Simulation summary

Compound; Space group; Case; Functional; Remark; ΔEf [eV/atom]; expt.
ScSbTe3; P3m1; -; DFT (LDA); -; -0.49; -
Cd3Hg3Se2Te4; P3m1; -; PBE+D3(BJ); doubtful: it includes the strain energy of another functional's geometry; -0.33; -
FePtCo6; Cmcm; -; PET-OMat-S (machine-learned potential); -; -0.02; -
MoPtSe4; Cmmm; -; SevenNet-l3i5 (machine-learned potential); -; -0.20; -
In4GaAl2As7; R3m; -; DFT (LDA); -; -0.30; -
Na2PbO2; P212121; -; DFT (LDA); doubtful: it includes the strain energy of another functional's geometry; -1.49; -
CuNiTe2; R-3m; -; PET-OMat-S (machine-learned potential); -; -0.04; -
WReS2Se2; Pm; -; PBE+D3(BJ); -; -0.50; -
SrCd2F6; P-3m1; -; SevenNet-l3i5 (machine-learned potential); -; -2.81; -
ε-dititanium nitride; -; -; MACE-MPA-0 (machine-learned potential); -; -1.35; formation enthalpy = -397.4 kJ/mol (handbook value quoted as experimental)
ordered Sn0.25Si0.25Ge0.5; P-4m2; -; DFT (LDA); -; 0.06; -
Na3PAs2Br2; Fmm2; -; PBE+D4; doubtful: it includes the strain energy of another functional's geometry; -0.63; -
Hf4Al2CN; P-3m1; -; PET-OMat-S (machine-learned potential); -; -0.92; -
BaSrSn2S6; P-6m2; -; DFT-PBEsol; -; -1.00; -
CdSnS2; P4mm; -; MACE-MPA-0 (machine-learned potential); doubtful: it includes the strain energy of another functional's geometry; -0.27; -
IrAg2CuAl2; P-4m2; -; MS2; doubtful: it includes the strain energy of another functional's geometry; -0.05; -
HfTiNb2N4; P2/m; -; DFT-PBEsol; -; -1.60; -
NbGaC2; P-3m1; -; DFT-PBEsol; -; 0.30; -
SnSi3C2Ge2; P3m1; -; DFT (LDA); doubtful: it includes the strain energy of another functional's geometry; 0.18; -
In7P5As2; Imm2; 43% unlike-species pairs, Imm2 ordering; PBE+D3; -; -0.25; -
VWO5; I4mm; -; DFT-PBE; -; -2.12; -
As2IrCoO6; P4mm; -; rev-vdW-DF2; -; -0.63; -
Zr3TaC4; Pm-3m; -; PW91; -; -0.91; -
ordered AlP0.875As0.125; Cm; -; DFT-PBEsol; -; -0.27; -
LaBiAl2O6; Fm-3m; -; TPSS; doubtful: it includes the strain energy of another functional's geometry; -2.80; -
WSeO6; P4mm; -; DFT-PBEsol; -; -1.14; -
Ni3Pd3Sn2; Pm; -; DFT-r2SCAN; -; -0.25; -
MnNi3F8; P2/m; -; LAK; doubtful: it includes the strain energy of another functional's geometry; -2.72; -
Pb2SnGeF8; P4mm; -; r2SCAN+rVV10; -; -2.47; -
HfZrTi2O8; Imm2; -; DFT-PBEsol; doubtful: it includes the strain energy of another functional's geometry; -3.31; -
InGa4AlP6; R3; -; DFT (LDA); doubtful: it includes the strain energy of another functional's geometry; -0.39; -
Co2Al13Zn; Amm2; -; PET-OMat-S (machine-learned potential); doubtful: it relaxed to a cell whose proportions differ from the given one's by over 8%; -0.04; -